L1₀-ordered AuAg, ε$_{biax}$ = +1% in the (100) plane
functional: SevenNet-l3i5 (machine-learned potential)
volume: 18.2 Å^3/atom

SiGe in P6$_{3}$/mmc
functional: r2SCAN
volume: 17.8 Å^3/atom

rock-salt ScS in Fm-3m
functional: PET-MAD-S 1.6 (machine-learned potential)
volume: 17.7 Å^3/atom
observed: volume = 17.23 Å³/atom (diffraction)

CdZnS2 in P3m1
functional: PET-MAD-S 1.6 (machine-learned potential)
volume: 22.4 Å^3/atom

WMoO$_{6}$ in P4mm
functional: SevenNet-0 (machine-learned potential)
volume: 14.5 Å^3/atom

Ta$_{2}$Nb$_{2}$CN$_{3}$ in I4/mmm, at 2.5 gigapascals
functional: CHGNet 0.3.0 (machine-learned potential)
volume: 11.0 Å^3/atom

CoTi$_{2}$ in Fm$\bar{3}$m
functional: optB88-vdW
volume: 16.1 Å^3/atom
observed: CoTi2 (Fd-3m): volume = 12.70 Å³/atom (diffraction)

CaF2-type NiSi$_{2}$, uniaxial strain ε = +1.5% along [001]
functional: LDA
volume: 12.7 Å^3/atom
observed: unstrained NiSi2 (Fm-3m): volume = 13.17 Å³/atom (diffraction)